1. zinc-blende AlAs (F4̄3m): GW (G0W0@LDA) calculated smallest direct gap 2.307 eV [experiment: smallest direct gap = 3.13 eV]
2. HfSnS₄ (Cmmm), -0.75% uniaxial strain along [100]: PBEsol lattice constant a 8.393 Å, lattice constant b 8.580 Å, lattice constant c 3.737 Å, density 5.251 g/cm³, mean distance to the nearest neighbour 2.500 Å, shortest distance from S to its first shell of neighbours 2.498 Å
3. K₃ScI₆ (Fm3̄m): LDA (remark: doubtful: it includes the strain energy of another functional's geometry) energy of formation -1.6 eV per atom
4. BaAlSiH (P3m1): rVV10 volume 21 Å³ per atom
5. B2 RhAl (Pm3̄m), at 6 GPa: rSCAN density of states within about 0.2 eV of the Fermi level 0.241 states/eV per atom, mean Fermi velocity 6.239 10⁵ m/s
6. TiSnS4 (Cmmm), on the lattice of HfSnS4: PBEsol (remark: doubtful) density of states within about 0.2 eV of the Fermi level 0.151 states/eV per atom
7. Si₂N₂O (Cmc2₁): MACE-MPA-0 (machine-learned potential) volume 12 Å³ per atom [experiment: volume = 11.70 Å³/atom (diffraction)]
8. GeTiO4 (Cmmm): rSCAN (remark: doubtful: it includes the strain energy of another functional's geometry) energy of formation -2.6 eV per atom
9. cubic perovskite PbHfO₃, started as Pm-3m: PBE lattice constant a 4.164 Å, density 9.976 g/cm³, mean distance to the nearest neighbour 2.254 Å, shortest distance from Pb to another atom 2.944 Å
10. Na₃PAs₂Br₂ (Fmm2): PET-OMAD-S (machine-learned potential) energy of formation -0.6 eV per atom
11. Sn₂SSe (P4/mmm), on the lattice of Ge2SSe: LDA mean distance to the nearest neighbour 2.709 Å, mean distance from the Sn site to its 6 nearest neighbours 2.709 Å
12. Pb₂SSe (R3̄m): LAK calculated smallest direct gap 1.055 eV [experiment: PbS0.5Se0.5 (alloy, Fm-3m): band gap = 0.33 eV (300 K)]
13. Au₂PbP₂ (Cmcm): r2SCAN (remark: doubtful: it includes the strain energy of another functional's geometry) energy of formation -0.2 eV per atom
14. SnReSe₄ (P2/m): rev-vdW-DF2 mean distance from the Re site to its 6 nearest neighbours 2.529 Å
15. CuY (Pm-3m): PBE elastic constant C44 36.20 GPa, Drude plasma energy (mean over directions) 5.042 eV, resistivity times mean free path, ρλ (mean over directions) 11.64 10⁻¹⁶ Ω m², Poisson's ratio (Hill average) 0.293, longitudinal speed of sound in a polycrystal 4.378 km/s, transverse speed of sound in a polycrystal 2.370 km/s [experiment: C44 = 32.3 GPa (300 K, experiment quoted from Morris et al. 2004), Poisson's ratio = 0.3 (from measured elastic constants)]
16. CuNiVF₆ (P4₂nm): PBE+U largest spin moment on one atom 2.200 μB
17. AgSb2AlTe5 (P3m1): TPSS calculated band gap 0.0 eV
18. MgCdZn2O4 (P4mm): SCAN density of states within about 0.2 eV of the Fermi level 0.058 states/eV per atom
19. BiGaSe₂Te (R3m): r²SCAN+rVV10 calculated smallest direct gap 1.016 eV
20. AgSn (R3̄m): PBEsol volume 21 Å³ per atom
21. Li2BiPO6 (R3): PBEsol volume 10 Å³ per atom
22. Li₂AuSn (F4̄3m), -1.2% biaxial strain in the (111) plane: rev-vdW-DF2 volume 17 Å³ per atom [experiment: unstrained Li2AuSn (F-43m): volume = 16.68 Å³/atom (diffraction)]
23. Cu6Sn5 (C2/c), +2% biaxial strain in the (001) plane: PBEsol density of states within about 0.4 eV of the Fermi level 0.342 states/eV per atom, energy relative to the unstrained cell 6.486 meV/atom, mean in-plane stress, positive in tension 2.858 GPa
24. GaSe, sheet, +0.8% biaxial strain in its plane: PBEsol ionization potential 5.8 eV